Computed values

[PBE+D3] trigonal ordered Hg0.5Zn0.5O [P3m1], (11-20) facet, 5.0-Å-thick slab: electron affinity = 4.17 eV
[rev-vdW-DF2] monoclinic HfTiSe2Te2 [Pm], two-dimensional (2D) nanosheet, 2-layer (remark: doubtful): work function = 5.15 eV
[WC] rhombohedral AgSnTeSe [R3m], (11-20) facet, 6.3-Å-thick slab: density of states within about 0.2 eV of the Fermi level = 0.334 states/eV per atom
[WC] monoclinic LaY5Nb2O14 (lanthanum yttrium niobium oxide) [C2/m]: hole mass (harmonic mean over directions) = 1.950 m_e
[PBE] monoclinic Cd3HgS2Se2 [Cm], (010) facet, 6.5-Å-thick slab: ionization potential = 5.81 eV
[PBEsol+D3] zinc-blende CdTe, (110) facet, 18.4-Å-thick slab: electron affinity = 4.05 eV [measured: CdTe (zinc blende, F-43m): electron affinity = 4.28 eV (300 K)]
[r2SCAN] akimotoite (MgSiO3) [R-3], (0001) surface, 18.3 Å film: calculated band gap = 4.59 eV [measured: bulk MgSiO3 (enstatite, Pbca): band gap = 8.8 eV (300 K, normal-incidence specular reflectance)]
[PBEsol] rhombohedral ordered MgS0.8Se0.2 [R3m], (11-20) facet, 6.0-Å-thick slab: surface energy = 0.62 J/m²
[MACE-MPA-0 (machine-learned potential)] tetragonal intermetallic HfZrZn [I4mm], (110) facet, 4.5-Å-thick slab: surface energy = 1.50 J/m²
[PBE] 3R-MoSSe [R3m], two-dimensional (2D) nanosheet, 3-layer (remark: doubtful): ionization potential = 3.56 eV
[PBEsol] trigonal ordered InP0.5Sb0.5 [P3m1], Zn_{In} center (next to 1 P and 3 Sb), site fraction 1/18: density of states within about 0.4 eV of the Fermi level = 0.107 states/eV per atom
[PBE] rhombohedral Ba2MgB6O12 [R-3]: lattice constant a = 7.151 Å, lattice constant c = 17.07 Å [measured: a = 7.094, c = 16.721 Å (single crystal, single-crystal X-ray diffraction)]
[r2SCAN] MgO (magnesium oxide), (10-10)-oriented slab, ca. 12 Å thick, outermost magnesium exchanged for nickel: density of states within about 0.2 eV of the Fermi level = 0.179 states/eV per atom
[SCAN] cubic La2O3 [Ia-3] (remark: doubtful: it includes the strain energy of another functional's geometry): energy of formation = -3.80 eV per atom [measured: La2O3 (P-3m1): formation enthalpy = -435 kcal/mol (298 K)]
[PBEsol] FeSb3 skutterudite, Cu_{Fe} center, site fraction 1/8 (remark: doubtful): density of states within about 0.4 eV of the Fermi level = 0.604 states/eV per atom, spin polarisation near the Fermi level = -46.74 %, net spin moment of the cell = 4.435 μB
[r2SCAN] triclinic Ba4Si3GeO12 [P1]: mean electron mass = 0.50 electron masses
[LDA] ScB2N3 [C2/m], (100) surface, 10.9 Å film (remark: doubtful: it includes the strain energy of another functional's geometry): surface energy = 0.60 J/m²
[PBE] CuAl3 [P4/mmm], (110) surface, 3.9 Å film (remark: doubtful: the k-mesh, or the interpolation on it, may be too coarse): density of states within about 0.2 eV of the Fermi level = 0.573 states/eV per atom
[PBE] rock-salt PbSe [Fm-3m], (001) facet, 18.6-Å-thick slab: calculated smallest direct gap = 0.886 eV [measured: bulk PbSe (rocksalt, Fm-3m): smallest direct gap = 0.29 eV (300 K)]
[PBE+D3] trigonal InGa2As3 (indium gallium arsenide) [P3m1], Ga_{As}⁰ center (next to 3 Ga and 1 In), 24-site supercell, all Δμ = 0 relative to the elemental phases (remark: doubtful: it includes the strain energy of another functional's geometry): defect formation energy = 1.63 eV
[HSE06@PBE] trigonal Li2ZrN2 (lithium zirconium nitride) [P-3m1], (10-11) facet, 5.0-Å-thick slab: calculated band gap = 2.28 eV
[PBEsol] wurtzite GaSb [P63mc], (11-20) surface, 10.8 Å film: ionization potential = 4.71 eV [measured: GaSb (F-43m): ionisation energy = 4.71 eV (photothreshold)]
[HSE06@PBE] 1T-SnSe2 [P-3m1], sheet, 4 layers: electron affinity = 5.12 eV [measured: SnSe2 (P-3m1): electron affinity = 5.18 eV (n-type)]
[LDA] trigonal ZrSn3S4Se4 [P3m1]: calculated gap between filled and empty levels = 0.063 eV
[MACE-MPA-0 (machine-learned potential)] cubic Rb2SbCl6 [Fm-3m], V_{Cl}⁰ center, 36-site supercell, all Δμ = 0 relative to the elemental phases: defect formation energy = 0.63 eV
[HSE03] Y2Se3 [R-3m], sheet, 3 layers: calculated band gap = 2.27 eV
[PBEsol+D3(BJ)] trigonal ordered SnS0.5Se1.5 [P3m1], N_{S} center, site fraction 1/4 (remark: doubtful: it includes the strain energy of another functional's geometry): substitution energy = 2.70 eV
[PBE] orthorhombic FeNiB2 (iron nickel boride) [Pmn21], (100) facet, 4.6-Å-thick slab (remark: doubtful): work function = 5.07 eV
[PET-MAD-S 1.6+D3(BJ) (machine-learned potential)] orthorhombic Al2B2N2SbAs [Pmm2]: volume = 17.1 Å³ per atom
[SevenNet-l3i5 (machine-learned potential)] orthorhombic ordered Sn0.25Si0.75O2 [Cmmm], V_{O}⁰ center (next to 2 Si and 1 Sn), 24-site supercell, all Δμ = 0 relative to the elemental phases: defect formation energy = 4.36 eV
[PBE] trigonal Ga4N3P [P3m1], Ga_{P}⁰ center, 32-atom supercell: mean outward shift of the defect site's first shell of neighbours = 0.057 Å, largest shift of a host atom = 0.133 Å
[MACE-MPA-0 (machine-learned potential)] orthorhombic ordered Ga0.5Al0.5N [Pmc21], Ge_{Ga} center, site fraction 1/8: substitution energy = 0.94 eV